Simulation summary

Crystal & Space group & Case & Theory & Remark & Result & experimental value \\
\hline
NiAgCu$_{2}$ intermetallic & P2/m & - & LDA & - & E$_{form}$ 0.17 eV/atom & - \\
cerium iridium aluminum silicide CeIrAl$_{4}$Si$_{2}$ & P4/mmm & - & PBEsol+SOC & - & largest atomic spin magnetic moment 0.136 μB; highest atom-resolved orbital moment m$_{L}$ in absolute value 0.122 μB & ordered moment = 1.41 μB (tetragonal KCu4S3 type, for Ce, 3.2 K, neutron powder diffraction) \\
ruthenium silicide Ru$_{11}$Si$_{5}$ & Pm$\bar{3}$m & on the lattice of Fe11Si5 & PBEsol+DMFT & - & maximum long-time d-shell magnetic moment in the paramagnetic phase 0.315 μB; largest instantaneous d-shell magnetic moment 1.513 μB; mass enhancement m*/m 1.264 & - \\
HfPt$_{2}$Se$_{5}$Te & P3m1 & on the lattice of VPt2Se5Te & rVV10 & - & avg. NN distance r$_{NN}$ 2.618 Å; Hf-site bond length averaged over the 6 nearest neighbours 2.784 Å & - \\
barium lead oxide BaPb$_{5}$O$_{6}$ & C2/m & - & HSE06 & - & Pb-site bond length averaged over the 6 nearest neighbours 2.670 Å & - \\
Co$_{3}$Ni$_{8}$ intermetallic & C2/m & - & r2SCAN & - & net magnetization 1.01 μ_B/atom & - \\
Sn$_{2}$GeTe$_{6}$ & P$\bar{3}$m1 & - & r2SCAN+rVV10 & - & theoretical density 6.599 g/cc; avg. NN distance r$_{NN}$ 2.968 Å; unit cell dimension a 4.225 Å; c-axis length 17.51 Å; Te-site bond length averaged over the 3 nearest neighbours 2.977 Å & - \\
GeSn$_{8}$C & Cm & - & PBEsol & - & theoretical density 5.947 g/cc; avg. NN distance r$_{NN}$ 2.545 Å; unit cell dimension a 22.79 Å; cell parameter along the b axis 4.306 Å; c-axis length 6.107 Å; conventional unit cell angle β 105.5 deg & - \\
barium strontium calcium selenide BaSrCa$_{2}$Se$_{8}$ & P422 & - & r2SCAN & - & E$_{form}$ -1.53 eV/atom & - \\
Y6C2N & C2/m & +3% biaxial strain in the (010) plane & SevenNet-l3i5 (machine-learned potential) & - & volume 23.5 Å³/atom & - \\
magnesium yttrium gold silicide Mg$_{3}$Y$_{3}$AuSi$_{2}$ & P$\bar{6}$2m & - & r2SCAN & - & volume 21.6 Å³/atom & - \\
chromic oxide & Immm & spins up-up-down & HSE06 & - & largest atomic spin magnetic moment 2.427 μB; total energy with respect to the solution started from parallel spins -25.73 meV per Cr atom & Cr2O3 (corundum, R-3c): ordered moment = 2.76 μB (for Cr, extrapolated to 0 K) \\
UAu$_{2}$ intermetallic & Cmmm & - & LDA & - & DOS within ~0.4 eV of E$_{F}$ 1.679 states/eV per atom; largest atomic spin magnetic moment 2.014 μB & UAu2 (P6/mmm): ordered moment = 1 μB (for U, 2 K, magnetometry and neutron diffraction) \\
Fe$_{3}$Al$_{5}$ intermetallic & P4/mmm & - & LDA & doubtful: the average over energy may be far from the value at the Fermi level itself, and can even change the other way & DOS within ~0.2 eV of E$_{F}$ 0.623 states/eV per atom & - \\
TaMoFe4 & P-3m1 & - & EAM (force field) & - & bulk modulus K 216 GPa & - \\
C$_{8}$H$_{6}$N$_{2}$O$_{2}$S$_{4}$ & P$\bar{1}$ & - & r2SCAN+D3(BJ) & - & volume 12.2 Å³/atom & volume = 12.81 Å³/atom (298 K, diffraction) \\